{"formula": "PtPdSi2", "sg": "Pmn21", "xc": "PET-MAD-S 1.6 (machine-learned potential)", "mean atomic volume [Å³/atom]": 14.9}
{"formula": "HfO2", "sg": "Pnma", "xc": "PET-OMAD-S (machine-learned potential)", "mean atomic volume [Å³/atom]": 20.3, "expt.": "HfO2 (P21/c): volume 11.53 Å³/atom (diffraction)"}